FePd<sub>3</sub> (Pmmn, no. 59) (AFM ↑↓↑↓) was studied in PBEsol, where its mean NN distance equals 2.685 Å.

K<sub>2</sub>O (P4<sub>2</sub>/mnm, no. 136) was studied in MACE-MPA-0 (machine-learned potential), where its G<sub>VRH</sub> equals 9.35 GPa, its E<sub>Hill</sub> equals 24.55 GPa, its elastic tensor component C<sub>11</sub> equals 24.36 GPa, its elastic tensor component C<sub>12</sub> equals 17.28 GPa, its elastic tensor component C<sub>13</sub> equals 18.64 GPa and its elastic tensor component C<sub>33</sub> equals 50.02 GPa.

As measured, InGaS3 (P61) has a band gap of 2.73 eV (imaging spectroscopic ellipsometry). Within HSE06+D3(BJ), InGaS<sub>3</sub> (R3m, no. 160) is found to have a calculated band gap E<sub>g</sub> of 1.2 eV.

AgCu<sub>2</sub>In<sub>5</sub> (Cm, no. 8) (-1.6% biaxial strain parallel to (001)) was studied in PBEsol, where its volume per atom equals 20 A^3/atom.

Within PBEsol+D3(BJ), KLuO<sub>2</sub> (P6<sub>3</sub>/mmc, no. 194) (P = 10 GPa) is found to have a volume per atom of 13 A^3/atom.

CdNiO2 (Pmmm) (on the lattice of MgNiO2) was studied in HSE06, where its calculated band gap E<sub>g</sub> equals 2.3 eV.

Within SevenNet-0 (machine-learned potential), CaBeAsH (P3m1, no. 156) is found to have a G<sub>VRH</sub> of 34.37 GPa, an E<sub>Hill</sub> of 88.06 GPa, an elastic tensor component C<sub>11</sub> of 132.7 GPa, an elastic tensor component C<sub>12</sub> of 54.30 GPa, an elastic tensor component C<sub>13</sub> of 39.62 GPa and an elastic tensor component C<sub>33</sub> of 87.86 GPa.

HHgOF (Pmn2<sub>1</sub>, no. 31) was studied in SCAN0, where its calculated direct band gap equals 2.668 eV.

Within HSE06, BaLa<sub>2</sub>Nb<sub>2</sub>O<sub>9</sub> (I4/mmm, no. 139) (+1% strain applied along the [100] axis) is found to have a lattice constant c of 24.96 Å, a ρ<sub>calc</sub> of 6.230 g/cm3, a mean NN distance of 2.116 Å, a shortest O nearest-neighbour distance of 1.822 Å, a longest center-to-vertex distance in the O coordination polyhedron of 2.354 Å and an average lateral strain of -0.306 %.

Within MACE-MPA-0 (machine-learned potential), InAl<sub>3</sub>AsSb<sub>3</sub> (Amm2, no. 38) is found to have a G<sub>VRH</sub> of 23.97 GPa, an E<sub>Hill</sub> of 62.12 GPa, a Poisson's ratio ν<sub>H</sub> in the Hill approximation of 0.296, an empirically estimated Vickers hardness of 3.619 GPa, a v<sub>L</sub> (polycrystal) of 4.305 km/s and a speed of sound (shear waves, polycrystal) of 2.318 km/s.

Cd<sub>4</sub>Te<sub>3</sub>S (Pm-3m, no. 221) was studied in PBEsol, where its wavenumber of the lowest-lying optical phonon at the Brillouin zone centre (negative if imaginary) equals -69.00 cm-1.

TaCoGe (P4<sub>2</sub>22, no. 93) was studied in PBEsol, where its volume per atom equals 16 A^3/atom.

When C18H10Cl2N2O4 (P21/c) at ambient pressure is measured, the volume is 10.73 Å³/atom (300 K, diffraction). C<sub>18</sub>H<sub>10</sub>Cl<sub>2</sub>N<sub>2</sub>O<sub>4</sub> (P2<sub>1</sub>/c, no. 14) (P = 3 GPa) was studied in r²SCAN+D3(BJ), where its volume per atom equals 9 A^3/atom.

Within PBEsol, Ag<sub>2</sub>CuAsS<sub>4</sub> (Ama2, no. 40) is found to have a formation enthalpy of -0.1 eV/atom.

Within EAM (force field), Co<sub>2</sub>Pd<sub>3</sub>Fe (Pmm2, no. 25) (-1.5% strain applied along the [001] axis) is found to have an energy relative to the unstrained structure of 1.369 meV per atom and a uniaxial stress (+ tensile, − compressive) of -2.276 GPa.

Within HSE06, Pb<sub>6</sub>GeSi<sub>5</sub> (P3m1, no. 156) (with the lattice vectors of Sn<sub>6</sub>GeSi<sub>5</sub>) is found to have a calculated band gap E<sub>g</sub> of 0.0 eV.